At the DFT (r2SCAN) level, a (101) slab of tetragonal NbSiSb (space group P4/nmm) (9.9 Å slab) shows an average nearest-neighbor distance of 2.676 Å, a vertical distance between the film's topmost and bottommost nuclei of 9.278 Å and a smallest interatomic separation of 2.488 Å.

According to SOGGA, a (101) slab of tetragonal Cu₄Pd₅ (space group I4/mmm) (13.4 Å slab) (remark: doubtful: it includes the strain energy of another functional's geometry) has a surface energy of 2.0 J/m^2.

According to DFT-PBEsol, a (101) slab of tetragonal Al₂GaFe₃ (space group P4/mmm) (10.8 Å slab) has a surface energy of 2.3 J/m^2.

At the HSE06+D3(BJ) level, S substituting for Cl (S_Cl) in orthorhombic NbCl₂BrI (space group Immm) (1 of 12 replaced) shows a theoretical largest energy gap near the Fermi level of 1.654 eV, a theoretical energy separation between the highest filled and lowest empty states of 1.654 eV, a cell spin magnetic moment of 1 Bohr magnetons and a highest spin moment of any atom of 0.549 Bohr magnetons.

According to HSE12, a neutral La-on-Ga antisite defect (La_Ga) (site 3 of 3) in tetragonal Ga₄ZnAu₃La₂ (space group P-4m2) (simulation box of 30 atoms) has a D(E) averaged from about 0.4 eV below to about 0.4 eV above EF of 0.340 states/eV per atom.

At the DFT (LDA) level, a (110) slab of tetragonal PdIrNb₂ (space group P4/mmm) (7.9 Å slab) shows a D(E) averaged from about 0.2 eV below to about 0.2 eV above EF of 0.901 states/eV per atom.

According to WC, a (101)-cut slab of HgTi (thickness t ≈ 14 Å) has a D(E) averaged from about 0.2 eV below to about 0.2 eV above EF of 1.163 states/eV per atom, a spin polarization near the Fermi level of 1.01 % and a highest spin moment of any atom of 1.247 Bohr magnetons.

According to hybrid DFT (HSE06), a (100)-cut slab of Au₃Pd₈ (film thickness ~8 Å, {510}-oriented with respect to the parent cubic axes, Ni in place of the outermost Pd) has a D(E) averaged from about 0.2 eV below to about 0.2 eV above EF of 0.383 states/eV per atom, a spin polarization near the Fermi level of -41.59 % and a highest spin moment of any atom of 1.540 Bohr magnetons.

According to hybrid DFT (HSE06), tetragonal GaIn₃P₄ (space group I-42m) has a theoretical largest energy gap near the Fermi level of 1.636 eV and a theoretical energy separation between the highest filled and lowest empty states of 1.636 eV. When In0.75Ga0.25P (P63mc) is measured, the band gap is 1.6 eV (nanostructure, 10 K, photoluminescence assigned to band-to-band emission).

According to BEEF-vdW, N substituting for O (N_O) (site 1 of 2) in orthorhombic Nb₂SrKO₆ (space group Cmmm) (1 of 18 replaced) has a D(E) averaged from about 0.4 eV below to about 0.4 eV above EF of 0.165 states/eV per atom.

According to DFT (LDA), rhombohedral CuGeAsS (space group R3m) (remark: doubtful: it includes the strain energy of another functional's geometry) has a ΔEf of -0.2 eV atom⁻¹.

According to MACE-MPA-0 (machine-learned potential), trigonal In₂CuNiPd (space group P3m1) has a ΔEf of -0.2 eV atom⁻¹.